Calculated properties

When MoPt3Si4 [Pnma, #62] is calculated with r²SCAN, the resistivity times mean free path along worst axis is 59.0 ×10⁻¹⁶ Ω m². We ran r²SCAN+U on CoP4O11 [P21/c] and found that its volume is 13.1 Å³/atom. Experimentally, it has a volume of 12.88 Å³/atom (diffraction). When CaTiN2 [P4/nmm] is calculated with r²SCAN, the hole mass (in the ab plane) is 0.43 m_e and the hole mass (along c) is 1.7 m_e. When Ni3O2(BO3) [P2/m] is calculated with HSE, the calculated gap of one spin is 3.77 eV. We ran r²SCAN+rVV10 on In2TiTa2Se6 [C2/m, #12] and found that its band centre from the Fermi level (filled shells, Ta 5d) is -3.02 eV, its electrons per atom (filled shells, Se 4p) is 4.5 and its band centre from the Fermi level (filled shells, Se 4p) is -3.62 eV. When Ca3Cu4Ga4 [I-43m] is calculated with r²SCAN, the mean Bader charge (Ca) is 1.36 e, the mean Bader charge (Cu) is -0.50 e and the mean Bader charge (Ga) is -0.52 e. When C15H6CuN7S [Pmn21, #31] is calculated with HSE, the calculated band gap is 1.79 eV. When CaLa3Rh2Si6 [P6/mmm, #191] is calculated with r²SCAN, the colour CIELAB (L*) is 74, the colour CIELAB (a*) is -4, the colour CIELAB (b*) is 3 and the colour CIELAB (C*) is 5. We ran r²SCAN on Sr2Mg3Ga2 [C2/m, #12] and found that its quadrupole coupling size (Ga) is 16.7 MHz and its highest NQR line (Ga) is 8.38 MHz. When Zr2Cu2In [P4/mbm] is calculated with r²SCAN, the states at the Fermi level is 0.63 per eV per atom. We ran r²SCAN on V2Ni6Pd [C2/m, #12] and found that its nearest neighbours (V–Ni) is 2.42 Å, its nearest neighbours (Ni–Ni) is 2.47 Å and its nearest neighbours (Ni–Pd) is 2.54 Å. When Sc2CoAuGa4 [Amm2] is calculated with r²SCAN (remark: metallic, and in good metals electrons carry most of the heat), the bulk over shear modulus is 2.04, the longitudinal sound speed is 4.94 km/s, the transverse sound speed is 2.69 km/s, the mean sound speed is 3.00 km/s, the Debye temperature is 351 K and the minimum lattice thermal conductivity is 0.89 W/(m K). We ran r²SCAN on Mn2Pd6Sb [C2/m] and found that its sizes of spin moments (with spin-orbit coupling, Mn) is 4.11 μB. When Ca2S [R-3m, #166] is calculated with r²SCAN+rVV10, the resistivity times mean free path along worst axis is 161 ×10⁻¹⁶ Ω m². When Ca3YAg4 [P4/mmm, #123] is calculated with r²SCAN, the colour CIELAB (L*) is 80, the colour CIELAB (a*) is 1, the colour CIELAB (b*) is 11 and the colour CIELAB (C*) is 12. We ran r²SCAN on Y3Cu2Ga [P-3m1, #164] and found that its field gradient Vzz (Ga) is -0.80 ×10²¹ V/m², its field gradient's asymmetry (Ga) is 0.00, its quadrupole coupling size (Ga) is 3.31 MHz and its highest NQR line (Ga) is 1.65 MHz.